Computed values

| Formula | Symmetry | Functional | Volume [Å³ per atom] | experimental value |
|---|---|---|---|---|
| zincblende zinc sulfide | F-43m | DFT-r2SCAN | 20 | volume = 19.78 Å³/atom (diffraction) |
| tetragonal In3GaP4 | I-42m | DFT-r2SCAN | 24 | - |
| MgO | Fm-3m | DFT-r2SCAN | 9 | volume = 9.33 Å³/atom (diffraction) |
| perovskite LiEuH3 | - | DFT-r2SCAN | 10 | volume = 10.87 Å³/atom (diffraction) |